First-principles data

| compound | symmetry | functional | volume [Å³/atom] | measured |
|---|---|---|---|---|
| HfTaMoSe6 | C2 | r²SCAN+rVV10 | 23.2 | - |
| Hf₅MnSn₃ intermetallic | P6₃/mcm, No. 193 | r²SCAN | 20.5 | - |
| LiTiO₂ (lithium titanium oxide) | C2/m, No. 12 | GGA-PBEsol | 8.7 | - |
| CsWTcO₅F | Imma, No. 74 | r²SCAN+U | 15.4 | - |
| Te₂S₃ | Cm, No. 8 | r²SCAN+rVV10 | 26.2 | - |
| lead diiodide | Fm3̄m, No. 225 | r²SCAN | 41.5 | PbI2 (R-3m): volume = 41.84 Å³/atom (diffraction) |
| Ti2Ta4VCr11 | P-3m1 | r²SCAN | 13.6 | - |
| Sc2In2N3 | P4/mmm | r²SCAN | 14.3 | - |
| bismuth trioxide | I4̄3d, No. 220 | r²SCAN | 21.9 | Bi2O3 (P-421c): volume = 16.91 Å³/atom (diffraction) |
| La2PdIrO6 | P21/c | r²SCAN | 13.1 | - |
| Zr₃Nb₂Sn₂Si (zirconium niobium tin silicide) | I4/m, No. 87 | r²SCAN | 19.9 | - |
| CrRuSbO7 | Cmcm | r²SCAN+U+rVV10 | 12.2 | - |
| Nb₄V₃Mn₁₁ intermetallic | P4/mmm, No. 123 | GGA-PBEsol | 12.4 | - |
| B1 magnesium selenide | - | r²SCAN | 20.5 | - |
| FeB3 | Pmn21 | r²SCAN | 7.4 | - |
| YPdRuO₅ (yttrium palladium ruthenium oxide) | C2/c, No. 15 | r²SCAN | 13.3 | - |